Calculated properties

## Al₂MnV (1 1 0) (F-43m, no. 216), 4.1 Å film
HLE16 results
largest local spin magnetic moment μ_spin: 4.335 μB

## IrCa₄O₆ (R-3c, no. 167)
PBEsol results
largest local spin magnetic moment μ_spin: 0.478 μB
measured: ordered moment = 0.42 μB (for Ir, 4 K, neutron powder diffraction)

## FeNi5Ga2 (I4/mmm), (100) surface, 3.7 Å film
PBEsol results
largest local spin magnetic moment μ_spin: 3.011 μB

## Co₃RbO₆ (0 1 0) (C2/m, no. 12), 4.2 Å film
HSE06 results
largest local spin magnetic moment μ_spin: 2.085 μB

## NiNa₂KO₂ (I4/mmm, no. 139)
HSE06 results
largest local spin magnetic moment μ_spin: 0.915 μB

## VSnInBr₆ (P312, no. 149)
r²SCAN results
largest local spin magnetic moment μ_spin: 2.301 μB

## Ni₂MnS₆ (C2/m, no. 12), 2D form, 1 layer
MS1 results
largest local spin magnetic moment μ_spin: 2.930 μB

## MnS2, sheet
r2SCAN+rVV10 results
largest local spin magnetic moment μ_spin: 3.102 μB

## B-Gd₂O₃
LDA+U results
largest local spin magnetic moment μ_spin: 6.861 μB

## Fe₂P₂O₇ (C2/m, no. 12)
vdW-DF-cx results
largest local spin magnetic moment μ_spin: 3.641 μB

## NiFeCs₂C₆N₆ (Fm-3m, no. 225)
LDA results
largest local spin magnetic moment μ_spin: 1.544 μB

## Mo₂FeCsO₈ (P-3, no. 147)
optPBE-vdW results
remark: not the ground state
largest local spin magnetic moment μ_spin: 3.988 μB

## Rh₂Y₅O₁₂ (C2/m, no. 12)
HSE06 results
largest local spin magnetic moment μ_spin: 0.820 μB

## inverse Heusler Mn2CoAl (F-43m)
HSE06 results
remark: doubtful
largest local spin magnetic moment μ_spin: 3.722 μB

## FeSrO₆I (11-20) (P312, no. 149), 7.8 Å film
HSE06 results
remark: not the ground state; doubtful: two programs disagree under PBEsol
largest local spin magnetic moment μ_spin: 3.015 μB

## CuPbF₄ (C2/m, no. 12)
LDA+U results
largest local spin magnetic moment μ_spin: 0.730 μB